Formula, Symmetry, System, lab value, Theory, Remark, Result
monoclinic Sn3Si5GeC3, "Cm, No. 8", +1.5% biaxial strain in the (001) plane, -, DFT (PBEsol), without LO-TO splitting, highest Γ-point phonon frequency 705 1/cm
trigonal GaInAsSb, "P3m1, No. 156", +1.5% biaxial strain in the (11-20) plane, -, PET-MAD-S 1.6 (machine-learned potential), -, strain energy per atom 4.006 meV atom⁻¹; avg. in-plane stress (+ = tension) 1.487 GPa
monoclinic K2CdBr3Cl, "Cm, No. 8", -, -, DFT (PBEsol), -, "relative permittivity ε_r (electronic contribution, averaged over directions) 3.250; zero-frequency electronic refractive index (directional average) 1.803"
cubic Si4GeC3, "P-43m, No. 215", -, -, TM, -, V/N 12 A^3/atom
monoclinic ordered Hf0.5Ti0.5Se2, "P2/m, No. 10", -1% biaxial strain in the (100) plane, -, TM, -, "near-Fermi-level density of states (DOS, window half-width ≈ 0.2 eV) 0.160 states/eV per atom"
monoclinic Ca2Li2HfSe5, "C2/m, No. 12", -, -, MACE-MPA-0+D3(BJ) (machine-learned potential), -, bulk modulus 49 GPa
orthorhombic dimagnesium silicate, "Cmc21, No. 36", "+2.4% biaxial strain in the (001) plane, other dimensions held", "unstrained Mg2SiO4 (forsterite, orthorhombic, Pnma): static permittivity = 6.2", DFT (PBEsol), -, static relative permittivity 22
SrAu2, Fd-3m, on the lattice of SrPd2, -, WC, -, "near-Fermi-level density of states (DOS, window half-width ≈ 0.2 eV) 0.576 states/eV per atom"
monoclinic ZrSe2Br2, "C2/m, No. 12", -, -, PET-OMAD-S+D3(BJ) (machine-learned potential), without LO-TO splitting, highest Γ-point phonon frequency 308 1/cm
triclinic Lu3CuO6, "P-1, No. 2", +2% uniaxial strain along [100], -, HSE06 hybrid DFT, -, frequency of the lowest Γ-point optical mode (negative values denote imaginary frequencies) 81.19 1/cm
ilmenite-type MnNiO3, "R-3, No. 148", -1% biaxial strain in the (0001) plane, -, HSE06 hybrid DFT, -, V/N 9 A^3/atom
In2Si2S3O3, P1, -1% uniaxial strain along [001], -, HSE06 hybrid DFT, -, frequency of the lowest Γ-point optical mode (negative values denote imaginary frequencies) 58.71 1/cm
Cs2AgBiCl6 double perovskite, Fm-3m, -, "highest zone-centre phonon = 282 cm⁻¹ (powder, Raman)", r2SCAN meta-GGA, without LO-TO splitting, highest Γ-point phonon frequency 276 1/cm
rhombohedral GaAl3BAs5, "R3m, No. 160", -, -, DFT (PBEsol), -, calculated band gap 0.2 eV
CsLi2SeCl, I4mm, -, -, vdW-DF2, -, V/N 27 A^3/atom
cubic Nb2CrMn, "Fm-3m, No. 225", -, -, DFT-LDA, -, V/N 14 A^3/atom